Calculated properties

When tetragonal perovskite PbVO3 is calculated with r2SCAN meta-GGA, the bulk modulus is 65 GPa.
When Be2 Cu1 Ga1 Se4 (I-42m, No. 121) is calculated with r2SCAN+rVV10, the bulk modulus is 78 GPa.
When Lu2 O5 Zr1 (Cmcm, No. 63) (temperature: 300) is calculated with Boltzmann equation in the hybrid HSE06, the mean lattice thermal conductivity at 300 K by the Boltzmann equation in HSE06 is 12.05 W/(m K), the lattice thermal conductivity in its worst direction at 300 K by the Boltzmann equation in HSE06 is 9.09 W/(m K), the ratio of the best direction's lattice thermal conductivity to the worst's at 300 K by the Boltzmann equation in HSE06 is 1.56, the mean width of the phonons, as a share of their frequency, at 300 K by the Boltzmann equation in HSE06 is 1.68 % and the share of the lattice thermal conductivity that is tunnelling between modes at 300 K by the Boltzmann equation in HSE06 is 2.44 %.
We ran r2SCAN meta-GGA on a (11-23)-oriented surface of Cu4 In1 Lu1 (P6_3mc, No. 186) and found that its surface energy is 1.63 J/m².
When F2 I2 O3 W2 (C2/m, No. 12) is calculated with r2SCAN+D4, the calculated band gap is 0.00 eV.
When the (0001) surface of K4CdAs2 (R-3m) is calculated with r2SCAN meta-GGA, the ionization potential is 2.66 eV.
When a (201)-oriented surface of C1 Cl8 Sc5 (C2/m, No. 12) is calculated with r2SCAN meta-GGA, the surface energy is 0.22 J/m².
We ran r2SCAN meta-GGA on cubic double perovskite barium zinc tungstate and found that its shear modulus is 62 GPa and its Young's modulus is 163 GPa.
When chalcopyrite magnesium germanium phosphide is calculated with AMSET without the carriers' screening of phonons (r2SCAN's bands fitted to HSE06's, with spin-orbit coupling), the share of polar phonons in the pure crystal's scattering of holes at 600 K is 91 %, the ratio of the best axis's peak power factor with holes at 600 K by AMSET to the worst axis's at that doping is 1.0, the peak power factor with holes at 600 K by AMSET along the best axis is 21.0 μW/(cm K²), the conductivity with 10¹⁹ holes per cm³ at 600 K by AMSET is 51 S/cm and the mobility with 10¹⁹ holes per cm³ at 600 K by AMSET is 32 cm²/(V s).
We ran phonons alone in r2SCAN, at 300 K on Sc2RuIr (Fm-3m) and found that its mean free path of electrons at 300 K in r2SCAN is 27.2 nm.
When holmium orthoferrite (HoFeO3) (Pnma, No. 62) is calculated with r2SCAN meta-GGA, the bulk modulus is 198 GPa.
When Be2 Te3 Zn1 (Cc, No. 9) is calculated with HSEsol, the net moment is 0.00 μB per atom.
When a (010)-oriented surface of Li5 O5 Ta1 (C2/m, No. 12) is calculated with r2SCAN meta-GGA, the ionization potential is 5.72 eV.
We ran Boltzmann equation in r2SCAN+rVV10 on Ga2SiTe (I-42d) and found that its share of the lattice thermal conductivity that is tunnelling between modes at 300 K by the Boltzmann equation in r2SCAN is 0.82 %, its ratio of the best direction's lattice thermal conductivity to the worst's at 300 K by the Boltzmann equation in r2SCAN is 1.15, its lattice thermal conductivity in its worst direction at 300 K by the Boltzmann equation in r2SCAN is 11.11 W/(m K), its mean width of the phonons, as a share of their frequency, at 300 K by the Boltzmann equation in r2SCAN is 0.59 %, its mean lattice thermal conductivity at 300 K by the Boltzmann equation in r2SCAN is 12.22 W/(m K) and its mean lattice thermal conductivity in r2SCAN with dispersion forces at 300 K in grains of 20 nm is 2.678 W/(m K).
We ran r2SCAN+U on ordered Ca7Cd0.5Zn0.5O8 (Pmmm, No. 47) and found that its shear modulus is 79 GPa and its Young's modulus is 195 GPa.
We ran Boltzmann equation in PET-OMAD, on a structure that the potential relaxed and DFT didn't on Al1 Ge1 Te3 (P-31m, No. 162) (temperature: 300) and found that its share of the lattice thermal conductivity that is tunnelling between modes at 300 K by the Boltzmann equation in a learned potential is 4.63 %, its share of the heat-carrying phonons' scattering that is by four-phonon collisions at 300 K by the Boltzmann equation in a learned potential is 7.1 %, its free path beyond which half of the heat is carried at 300 K by the Boltzmann equation in a learned potential is 39.1 nm, its lattice thermal conductivity along a at 300 K by the Boltzmann equation in a learned potential is 3.83 W/(m K), its lattice thermal conductivity along b at 300 K by the Boltzmann equation in a learned potential is 3.83 W/(m K) and its lattice thermal conductivity along c at 300 K by the Boltzmann equation in a learned potential is 0.48 W/(m K).
We ran r2SCAN+rVV10 on a (131)-oriented surface of Bi5 Pd3 Sr2 (Cmc2_1, No. 36) and found that its surface energy is 0.72 J/m².
We ran r2SCAN meta-GGA on inverse trirutile Cr2TeO6 (remark: without scattering by spins) and found that its lattice thermal conductivity along a at 300 K by the Boltzmann equation in r2SCAN is 36.83 W/(m K), its lattice thermal conductivity along b at 300 K by the Boltzmann equation in r2SCAN is 36.83 W/(m K), its lattice thermal conductivity along c at 300 K by the Boltzmann equation in r2SCAN is 48.86 W/(m K), its mean lattice thermal conductivity with one isotope of each element at 300 K by the Boltzmann equation in r2SCAN is 42.41 W/(m K) and its lattice thermal conductivity in its best direction at 300 K by the Boltzmann equation in r2SCAN is 48.86 W/(m K).
In the lab, KBe2(BO3)F2 (R-3c) shows a bulk modulus of 31 GPa (synchrotron powder XRD to 10.2 GPa). We ran r2SCAN meta-GGA on KBBF (KBe2(BO3)F2) (R-3c, No. 167) and found that its bulk modulus is 54 GPa.
We ran Meep, on r2SCAN on Al1 Tb2 (Pnma, No. 62) and found that its contrast of the mask's dense lines is 93.9 % and its mask's difference in best focus between two pitches is 11.3 nm.
We ran DFT (PBEsol) on Ba1 Bi1 Sn2 (Cm, No. 8) and found that its shear modulus is 18 GPa and its Young's modulus is 46 GPa.
We ran HSE06 hybrid DFT on Ag1 Br6 Cs2 Y1 (I4/m, No. 87) and found that its energy of formation is -1.77 eV per atom.
When MgP4 (P21/c) (temperature: 300, grain: 20, mass of: Mg, mass: 112.4) is calculated with Boltzmann equation in the hybrid HSE06, with Mg's mass set to 112.4, the mean lattice thermal conductivity in grains of 20 nm at 300 K by the Boltzmann equation in HSE06, with one element's mass changed is 1.63 W/(m K).
When a (131)-oriented surface of Ni1 Sn2 Sr1 (Cmcm, No. 63) (spin polarisation off) is calculated with r2SCAN+rVV10, the work function is 3.84 eV.
We ran r2SCAN meta-GGA on a (001)-oriented surface of Nb2 Ta1 Te8 V1 (P-1, No. 2) and found that its work function is 4.94 eV.
We ran ensemble Monte Carlo (on r2SCAN's valleys corrected by HSE06) on Cu1 Sc1 Se2 (C2/m, No. 12) (remark: with imaginary phonons left out, with couplings borrowed from higher states) and found that its fall of the electrons' velocity between the field of its maximum and twice that field is 21 %, its maximum drift velocity of electrons is 0.59 10⁷ cm/s, its field at which electrons reach 90% of their maximum velocity is 150 kV/cm, its electron mobility along the field by Monte Carlo is 55 cm²/(V s), its field at the electrons' peak velocity is 230 kV/cm and its mean energy of electrons at 20 kV/cm is 0.043 eV.
When Heusler Co2MnGa (j: 0.35, double counting: fixed, bands: r2scan, kelvin: 600) is calculated with r2SCAN+DMFT at 600 K with J = 0.35 eV and a fixed double counting, the resistivity's change with a tenth of the assumed scattering rate is 20 %, the paramagnet's power factor at 600 K by DMFT is 3.5 μW/(cm K²) and the paramagnet's electronic thermal conductivity at 600 K by DMFT is 10.2 W/(m K).
We ran Boltzmann equation in PET-OMat, on a structure that the potential relaxed and DFT didn't on Cr1 F7 Mg1 Sr1 (P2_1/c, No. 14) (temperature: 300) (remark: without scattering by spins) and found that its lattice thermal conductivity along b at 300 K by the Boltzmann equation in a learned potential is 1.04 W/(m K) and its lattice thermal conductivity along c at 300 K by the Boltzmann equation in a learned potential is 1.04 W/(m K).
We ran anisotropic Eliashberg theory in r2SCAN on Ge7 Sc3 (Cmmm, No. 65) and found that its superconducting temperature by anisotropic Eliashberg theory in r2SCAN, with any correction for spin-orbit coupling is 1.5 K.
We ran HSE06 hybrid DFT on Cr1 In1 O6 Te1 (P-31c, No. 163) (remark: without scattering by spins) and found that its lattice thermal conductivity along a at 300 K by the Boltzmann equation in HSE06 is 18.26 W/(m K), its lattice thermal conductivity along b at 300 K by the Boltzmann equation in HSE06 is 18.26 W/(m K), its lattice thermal conductivity along c at 300 K by the Boltzmann equation in HSE06 is 13.70 W/(m K), its mean lattice thermal conductivity with one isotope of each element at 300 K by the Boltzmann equation in HSE06 is 16.91 W/(m K) and its lattice thermal conductivity in its best direction at 300 K by the Boltzmann equation in HSE06 is 18.26 W/(m K).
When H6 Na2 O6 Zr1 (P-3, No. 147) is calculated with r2SCAN+rVV10, the static permittivity is 7.2.
When Fe1 Mg30 O32 V1 (P4/mmm, No. 123) is calculated with r2SCAN+U, the volume is 9.4 Å³ per atom.